Calculated properties

1. Co2B2O5 (space group C2): r2SCAN+U volume 13.5 Å³/atom; vs measured: Co2B2O5 (P-1): volume = 9.05 Å³/atom (diffraction)
2. MoVCl6 (space group P-62m): r2SCAN+U+rVV10 volume 24.7 Å³/atom